Simulation summary

trigonal Mg₂SiS₄ (P3̄m1) | HSE06 | electron band mass: 0.32 mₑ
PdTe2 (P-3m1) | r2SCAN+SOC | average volume per atom: 25.3 Å³ per atom [lab value: volume 23.90 Å³/atom (113 K, diffraction)]
PtAu3Cu2Al10 (Amm2) | PBEsol | calculated energy band gap: 0.00 eV
rhombohedral Sn₃MnO₈ (R3̄m), keeping the MnPt₃O₈ lattice | HSE06 | calculated energy band gap: 2.88 eV
rhombohedral ErOF, biaxially strained by +2% in the (0001) plane | PBEsol | a: 3.836 Å | c-axis lattice parameter: 18.42 Å | ρ: 8.586 g/cm³ | ⟨dNN⟩: 2.281 Å | min. O–1NN distance: 2.219 Å | longest O–X distance (X = first-shell neighbor): 2.277 Å [lab value: unstrained ErOF (phase not stated): density 8.65 g/cm³; unstrained ErOF (rhombohedral, R-3m): a = 3.782, c = 18.81 Å (hexagonal axes)]
monoclinic NiAgI₄ (C2), under +1.5% shear between [010] and [100] | PBEsol | maximum local spin moment: 1.114 μB | E_strain: 0.108 meV/atom | τ: 0.088 GPa
monoclinic TaLa₂NaO₆ (P2₁/c), under +4.5% shear between [010] and [001] | PBEsol (remark: doubtful) | directionally averaged hole effective mass (harmonic mean): 2.951 mₑ
hexagonal Ge₂Bi₂Te₅ (P3̄m1), biaxially strained by -0.8% in the (0001) plane | LDA | directionally averaged hole effective mass (harmonic mean): 0.048 mₑ | E_strain: 0.982 meV/atom | mean biaxial stress (tension positive): -0.680 GPa
monoclinic Ni₂Ru₂CoRh (Cm), under 4 GPa | HSE06 (remark: doubtful: the run may have ended in a false, metastable or unconverged electronic or spin state) | magnetic moment: 1.09 Bohr magnetons per atom
tetragonal AgPd₂Sb (P4/mmm) | r2SCAN | N(E) within ~0.2 eV of EF: 0.343 states/eV per atom | average electron speed at the Fermi level: 7.262 10⁵ m/s
monoclinic Mo₂La₂C₃ (C2/m), biaxially strained by +1.5% in the (100) plane | optB88-vdW | average volume per atom: 17.0 Å³ per atom
tetragonal Ga₂Li₂Y (I4/mmm) | MS-PBEl | calculated energy band gap: 0.00 eV
SnBiS (C2/m), at 6 GPa | r2SCAN+rVV10 | N(E) within ~0.2 eV of EF: 0.203 states/eV per atom
rhombohedral Al₄C₃, under +1.2% shear between [11̄00] and [112̄0] | mBJ | directionally averaged hole effective mass (harmonic mean): 0.798 mₑ
trigonal Ga₃Se₂S (P3m1) | r2SCAN+D3(BJ) | elastic tensor component C13: 14.70 GPa | elastic tensor component C33: 38.37 GPa | elastic tensor component C44: 9.65 GPa | Voigt-Reuss-Hill Poisson ratio ν_VRH: 0.264
orthorhombic Pt₅RhMg₆ (Cmmm), under uniaxial strain of -4.5% in the [010] direction | r2SCAN | longest Mg–X distance (X = first-shell neighbor): 3.510 Å | average lateral strain: 2.334 %